First-principles data

ordered Ge0.5Si0.5O2 (space group Cmmm, orthorhombic) | GGA-PBE (remark: without LO-TO splitting) | highest zone-center phonon 846 cm⁻¹
dhcp Au | PET-OMat-S (machine-learned potential) (remark: without LO-TO splitting) | highest zone-center phonon 135 cm⁻¹
NbTeF2 (space group P4/mmm, tetragonal), +2.4% isotropic strain within the (001) plane | MACE-MPA-0 (machine-learned potential) (remark: without LO-TO splitting) | highest zone-center phonon 313 cm⁻¹
B2 HfPt (space group Pm-3m) | GGA-PBEsol (remark: without LO-TO splitting) | highest zone-center phonon 107 cm⁻¹
CdSiBi2 (space group P-4m2) | PET-MAD-S 1.6 (machine-learned potential) (remark: without LO-TO splitting) | highest zone-center phonon 246 cm⁻¹
Li4Cu2AgAl (space group R-3m, rhombohedral) | MACE-MPA-0 (machine-learned potential) (remark: without LO-TO splitting) | highest zone-center phonon 403 cm⁻¹
NiCuAl (space group F-43m, cubic) | PET-OMat-S (machine-learned potential) (remark: without LO-TO splitting) | highest zone-center phonon 294 cm⁻¹
cubic SrF2 (space group Fm-3m) | GGA-PBE (remark: without LO-TO splitting) | highest zone-center phonon 271 cm⁻¹; vs experimental value: highest zone-centre phonon 383 cm⁻¹ (fluorite, 300 K)
Cd2ZnI6 (space group P-3m1, trigonal) | PBE+D3(BJ) (remark: without LO-TO splitting) | highest zone-center phonon 162 cm⁻¹
Ag2Cu3 (space group R-3m) | SevenNet-l3i5 (machine-learned potential) (remark: without LO-TO splitting) | highest zone-center phonon 247 cm⁻¹
Ga2TeSe, sheet, +2% uniaxial strain in its plane, at right angles to a shortest lattice vector | SevenNet-l3i5+D3(BJ) (machine-learned potential) (remark: without LO-TO splitting) | highest zone-center phonon 261 cm⁻¹
CdI2-type MgBr2 (space group P-3m1), -0.5% biaxial strain in the (0001) plane | PET-MAD-S 1.6+D3(BJ) (machine-learned potential) (remark: without LO-TO splitting) | highest zone-center phonon 318 cm⁻¹
Co2NiFe (space group I4/mmm, tetragonal) | PET-OMat-S (machine-learned potential) (remark: without LO-TO splitting) | highest zone-center phonon 263 cm⁻¹
CsHgIBr2 (space group P4/mmm, tetragonal) | PET-OMAD-S (machine-learned potential) (remark: without LO-TO splitting) | highest zone-center phonon 142 cm⁻¹
Sc3InGa2N6 (space group P3m1) | PET-OMat-S+D3(BJ) (machine-learned potential) (remark: without LO-TO splitting) | highest zone-center phonon 667 cm⁻¹
CsSr2AsCl2 (space group P-6m2, hexagonal) | GGA-PBEsol (remark: without LO-TO splitting) | highest zone-center phonon 184 cm⁻¹
La2ScAlO6 (space group R-3, rhombohedral) | LDA (remark: without LO-TO splitting) | highest zone-center phonon 743 cm⁻¹
AuPb4 (space group Ccce, orthorhombic) | GGA-PBEsol (remark: without LO-TO splitting) | highest zone-center phonon 110 cm⁻¹
TiO2 (space group P6_222, hexagonal) | GGA-PBE (remark: without LO-TO splitting) | highest zone-center phonon 953 cm⁻¹; vs experimental value: TiO2 (rutile, P42/mnm): highest zone-centre phonon 826 cm⁻¹ (B2g, highest Raman-active mode)
orthorhombic PdSe2 | rVV10 (remark: without LO-TO splitting) | highest zone-center phonon 202 cm⁻¹; vs experimental value: highest zone-centre phonon 271.5 cm⁻¹ (orthorhombic puckered pentagonal layered, 300 K, Raman)
SnSi7 (space group P-43m), +0.5% uniaxial strain along [110] | r²SCAN (remark: without LO-TO splitting) | highest zone-center phonon 487 cm⁻¹
rutile GeO2, -0.8% [100] uniaxial strain | rigid-ion Morse (force field) (remark: without LO-TO splitting) | highest zone-center phonon 980 cm⁻¹; vs experimental value: unstrained GeO2 (rutile-type, P42/mnm): highest zone-centre phonon 873 cm⁻¹ (300 K, micro-Raman spectroscopy)
PbAl2B2O7 (space group R32, rhombohedral) | SevenNet-l3i5 (machine-learned potential) (remark: without LO-TO splitting) | highest zone-center phonon 1226 cm⁻¹
BaNa2S2 (space group P-3m1) | PET-OMAD-S+D3(BJ) (machine-learned potential) (remark: without LO-TO splitting) | highest zone-center phonon 228 cm⁻¹
Sb2Te3 (space group R-3m, rhombohedral) | PET-MAD-S 1.6+D3(BJ) (machine-learned potential) (remark: without LO-TO splitting) | highest zone-center phonon 179 cm⁻¹; vs experimental value: highest zone-centre phonon 165 cm⁻¹ (rhombohedral, Raman spectroscopy)
Ca2BiNbO6 (space group P4/mmm, tetragonal) | MACE-MPA-0 (machine-learned potential) (remark: without LO-TO splitting) | highest zone-center phonon 687 cm⁻¹
NbPbC2 (space group P-3m1, trigonal) | PET-OMAD-S (machine-learned potential) (remark: without LO-TO splitting) | highest zone-center phonon 643 cm⁻¹
Mg3Cd3Sb4 (space group P-42m) | GGA-PBEsol (remark: without LO-TO splitting) | highest zone-center phonon 258 cm⁻¹
HfSn2GeO8 (space group Pmmm, orthorhombic) | GGA-PBEsol (remark: without LO-TO splitting) | highest zone-center phonon 821 cm⁻¹
ordered Cd0.5Zn0.5O (space group R3m, rhombohedral), at a pressure of 6 GPa | GGA-PBEsol (remark: without LO-TO splitting) | highest zone-center phonon 580 cm⁻¹
Ba3ZrHf2O9 (space group P-3m1, trigonal) | GGA-PBEsol (remark: without LO-TO splitting) | highest zone-center phonon 789 cm⁻¹
Ba2PCl (space group R-3m, rhombohedral) | GGA-PBE (remark: without LO-TO splitting) | highest zone-center phonon 223 cm⁻¹